Simulation summary

Sc2Se in P63mc
functional: DFT-HSE06
cell volume per atom: 22.5 A^3/atom

In8SnPb in #12
functional: DFT-PBEsol
cell volume per atom: 26.2 A^3/atom

Zr2Ti3VO2 in #44, uniaxial strain ∥ [010]: -3.6%
functional: PET-MAD-S 1.6 (machine-learned potential)
cell volume per atom: 14.2 A^3/atom

SrBiAsO6 in P312, +1.2% biaxial strain in the (0001) plane
functional: DFT-PBEsol
cell volume per atom: 14.4 A^3/atom

Ta3Ti3CN2 in #156
functional: DFT-PBEsol
cell volume per atom: 12.8 A^3/atom

ε-Ti2N in #136, uniaxial strain ∥ [110]: -0.75%
functional: GFN1-xTB (tight binding)
cell volume per atom: 12.3 A^3/atom
expt.: unstrained Ti2N (P42/mnm): volume 12.37 Å³/atom (diffraction)

PbSi7 in #8
functional: DFT-HSE06
cell volume per atom: 22.0 A^3/atom

SrPd2Sb in #166
functional: DFT-HSE06
cell volume per atom: 24.0 A^3/atom

K6Zn3O in #12
functional: HSE03
cell volume per atom: 37.8 A^3/atom

Au2Ga2SeTe3 in C2
functional: PET-OMat-S (machine-learned potential)
cell volume per atom: 29.8 A^3/atom

In5As2Sb3 in #160
functional: DFT (LDA)
cell volume per atom: 31.3 A^3/atom

AlAu2Cu9 in #164
functional: DFT-r2SCAN
cell volume per atom: 12.8 A^3/atom

LiF in #139
functional: vdW-DF2
cell volume per atom: 11.0 A^3/atom
expt.: LiF (Fm-3m): volume 8.17 Å³/atom (diffraction)

MgZn3S3Se in #156
functional: DFT (LDA)
cell volume per atom: 20.4 A^3/atom

FePt4Ni4 in #139
functional: MACE-MPA-0 (machine-learned potential)
cell volume per atom: 13.3 A^3/atom

Ti2Se3 in #167, +0.5% (0001) biaxial strain
functional: DFT-HSE06
cell volume per atom: 21.0 A^3/atom

Pt2SOTe2 in #8
functional: optPBE-vdW
cell volume per atom: 19.6 A^3/atom

CaRh3SiGe in #187
functional: DFT-HSE06
cell volume per atom: 16.5 A^3/atom

MgAuAl4 in C2/m
functional: DFT-r2SCAN
cell volume per atom: 16.8 A^3/atom

SrMgNiGa in R3m
functional: DFT-HSE06
cell volume per atom: 23.6 A^3/atom

Al3InN2PAs in Pmm2
functional: DFT-HSE06
cell volume per atom: 16.4 A^3/atom

MgBe3Se3Te in #25
functional: DFT (LDA)
cell volume per atom: 19.7 A^3/atom

ScTaO4 in #119, uniaxial strain ∥ [001]: -1.5%
functional: DFT-PBEsol
cell volume per atom: 13.0 A^3/atom

Hf2WN3 in #139
functional: DFT (LDA)
cell volume per atom: 10.7 A^3/atom